Calculated properties

C$_{16}$H$_{22}$N$_{2}$O$_{4}$S in P1, No. 1, at 4 GPa by r²SCAN+D3(BJ) -> cell volume per atom 8 Å^3/atom; vs experiment: C16H22N2O4S (P1) at ambient pressure: volume = 9.77 Å³/atom (173 K, diffraction)